Calculated properties

formula	space group	case	functional	result	lab value
β-cristobalite silica	I-42d	-1.5% biaxial strain in the (110) plane	DFT-PBEsol	B_0 25 GPa	unstrained SiO2 (amorphous, fused silica): bulk modulus 38 GPa
B2 LaMg	-	-	DFT-PBE	density of states N(E) averaged over approximately E_F ± 0.2 eV 0.988 states/eV per atom; mean carrier speed at the Fermi energy 3.668 10⁵ m/s	-
hexagonal molybdenum phosphide (MoP)	P-6m2	-0.75% uniaxial strain along [1-100]	DFT-PBEsol	volume 14.1 Å3/atom	unstrained MoP (P-6m2): volume 14.35 Å³/atom (diffraction)
cubic RhAgMg2	Fm-3m	-	DFT-PBEsol	density of states N(E) averaged over approximately E_F ± 0.4 eV 0.382 states/eV per atom; highest phonon frequency at q = 0 for the cell used in the calculation 292.4 cm⁻¹; ΔE_mix vs. Pm-3m MgRh and Pm-3m MgAg -22.85 meV/atom	-